Simulation summary

- MnFeCoSn (Pmmm): optB88-vdW net magnetic moment 1.47 μB per atom [experiment: MnFeCoSn (F-43m): saturation moment per atom 1.025 μB (5 K, SQUID-VSM magnetometry)]
- Cs₂MnF₂Cl₄ (I4/mmm): HSE06 net magnetic moment 0.33 μB per atom